Compound  Space group  Case  Theory  Remark  Result  measured
monoclinic Cs2NdO15P5  #9  (100) face  DFT (r2SCAN)  -  surface formation energy 0.65 J/m²  -
CrB-type SiY  -  -  r²SCAN+rVV10  -  D_calc 4.50 g/cm³; energy relative to competing phases -79 meV/atom; energy of cohesion 5.50 eV per atom; Fermi-level density of states 0.47 per eV per atom  density 4.515 g/cm³ (X-ray)
monoclinic Bi2Ir  #14  -  DFT (r2SCAN)  -  ΔHf -0.06 eV per atom  -
rhombohedral Sb3Te6Y  #160  -  r²SCAN+D4  -  ΔHf -0.50 eV per atom  -
trigonal Al6Ni5  #164  spin-orbit: if heavy  isotropic Eliashberg theory in r²SCAN  -  r2SCAN superconducting transition temperature from isotropic Eliashberg theory including any spin-orbit correction 0.0 K  -
Ti2GeSi  P21/m  (11-2) surface  DFT (r2SCAN)  -  WF 4.11 eV  -
BaSi6N8  Imm2  (011) surface  r²SCAN+rVV10  -  surface formation energy 2.49 J/m²  -
Zn2Al2S5  P21  temperature: 300, bands: hse06, carriers: electrons, doping: 19  AMSET without the carriers' screening of phonons (r²SCAN's bands fitted to HSE06's, without spin-orbit coupling)  -  n-type carrier mobility at room temperature computed with AMSET 166 cm² V⁻¹ s⁻¹; AMSET electron mobility along the second-best axis at room temperature 163 cm² V⁻¹ s⁻¹; fraction of electron scattering due to polar phonons in the pure crystal at room temperature 94 %; Fröhlich scattering rate for electrons in the pristine material at room temperature 34.5 per ps; μe (n = 10¹⁹ cm⁻³, 300 K, AMSET) 70 cm² V⁻¹ s⁻¹; AMSET n-type conductivity at room temperature for n = 10¹⁹ cm⁻³ 112 S/cm  -
monoclinic FO3TiY  #12  -  DFT (r2SCAN)  -  D_calc 4.16 g/cm³; energy relative to competing phases 38 meV/atom; energy of cohesion 6.78 eV per atom  -
CaGaTi(PO4)3  R3c  temperature: 300  Boltzmann equation in PBEsol  -  directionally averaged lattice thermal conductivity κl at room temperature from the phonon BTE with PBEsol force constants 1.73 W/(m K); lowest directional κL at room temperature from the PBEsol phonon Boltzmann transport equation 1.60 W/(m K); lattice thermal conductivity anisotropy κ_max/κ_min at room temperature (PBEsol, BTE) 1.12; phonon ⟨Γ/ω⟩ at room temperature (PBEsol, BTE) 4.68 %; interband tunnelling share of κ_lat at room temperature (Boltzmann equation, PBEsol functional) 44.81 %  -
monoclinic Ba2O6SrW  #12  -  DFT (r2SCAN)  -  shear modulus of elasticity 38 GPa; Young's modulus 102 GPa  -
Cu8Ge  I4/mmm  (301) surface  DFT (r2SCAN)  -  surface formation energy 1.36 J/m²  -
rhombohedral BZr2  #166  -  DFT (r2SCAN)  -  signed spin polarisation of the current (majority +, minority −) 0.00 %; lowest Drude plasma frequency in any crystal direction 2.46 eV; largest principal value of the plasma frequency tensor 4.15 eV; ρλ figure of merit 15.8 10⁻¹⁶ Ω m²; minimum ρλ over the transport axes 12.6 10⁻¹⁶ Ω m²; ρ × λ (worst-case axis) 32.1 10⁻¹⁶ Ω m²  -
orthorhombic Ca3OZn  #74  -  DFT (r2SCAN)  -  ΔHf -1.34 eV per atom  -
rhombohedral La2MgNiO6  #148  -  AMSET without the carriers' screening of phonons (r²SCAN's bands fitted to HSE06's, with spin-orbit coupling)  -  n-type carrier mobility at 600 K computed with AMSET 3 cm² V⁻¹ s⁻¹; maximum n-type power factor at 600 K (AMSET) 4.9 μW/(cm K²); n-type Seebeck coefficient S (10¹⁹ cm⁻³, 600 K, AMSET) -460 μV K⁻¹; maximum figure of merit zT under electron doping at 600 K using an assumed lattice thermal conductivity 0.25; AMSET electron mobility along the second-best axis at 600 K 3 cm² V⁻¹ s⁻¹; Fröhlich scattering rate for electrons in the pristine material at 600 K 372.0 per ps  -
Fe7Ti5O18  P1  -  r²SCAN+U  without LO-TO splitting  top zone-centre optical mode 707 cm-1  -
orthorhombic B2Co5Ga  #71  -  DFT (r2SCAN)  -  ratio of the two largest principal plasma energies (smaller/larger) 0.89; flat-surface absorptance averaged over the solar spectrum 43 %; T_vis (daylight, 10 nm thick film) 26 %; localized surface plasmon resonance quality factor −ε1/ε2 at 300 nm 0.00; reflectivity R(λ = 300 nm) 40 %; reflectance difference between polarizations at 300 nm 10 points  -
tetragonal AlGaHgSe4  #82  -  strained cells' stresses (r²SCAN+rVV10)  -  longitudinal elastic stiffness given to AMSET 70 GPa  -
tetragonal Mn3Si  #139  -  DFT (r2SCAN)  -  mean atomic volume 12.0 Å^3/atom  Mn3Si (Fm-3m): volume 11.67 Å³/atom (diffraction)
orthorhombic Bi2K3Tl3  #63  -  DFT (r2SCAN)  -  shear modulus of elasticity 6 GPa; Young's modulus 15 GPa  -
Cs2ZrCl4F2  C2/m  -  rev-vdW-DF2  -  ΔHf -2.64 eV per atom  -
Sr3CaO4  Pm-3m  -  r²SCANh  -  calculated VBM–CBM gap 4.66 eV  -
Th2N2Te  I4/mmm  (001) surface  DFT (r2SCAN)  may be polar  surface formation energy 1.57 J/m²  -
orthorhombic O12Ti3W2  #60  -  DFT (r2SCAN)  -  shear modulus of elasticity 32 GPa; Young's modulus 81 GPa  -
orthorhombic In4PtSr  #63  (112) face  r²SCAN+rVV10  -  WF 3.85 eV  -
orthorhombic CaFLiO6Ta2  #74  -  hybrid DFT (HSE06)  -  calculated VBM–CBM gap 5.35 eV  -
hexagonal AuCs3O  #194  -  DFT (r2SCAN)  -  ΔHf -0.85 eV per atom  -
trigonal Bi2CaMg2  #164  -  strained cells' levels (r²SCAN, without spin-orbit coupling)  -  hole deformation potential Ξh 3.4 eV  -
cubic GaN  -  temperature: 300  DFT (PBEsol)  -  c-axis lattice thermal conductivity at room temperature (BTE, PBEsol) 215.61 W/(m K)  GaN (wurtzite, P63mc): thermal conductivity 225 W/(m K) (along c, low defect density, natural isotopes)
orthorhombic Au3Sr2Zn2  #63  -  r²SCAN, with independent particles  -  film k at 365 nm 2.12; Re(ñ) of the film at 365 nm 1.45  -
Al2AsP  P-4m2  -  DFT (r2SCAN)  -  D_calc 3.06 g/cm³; energy relative to competing phases 7 meV/atom; energy of cohesion 4.04 eV per atom  -
cubic Ba3BiO  #221  -  r²SCAN+rVV10, with independent particles  -  film k at 193 nm 1.27; Re(ñ) of the film at 193 nm 1.06  -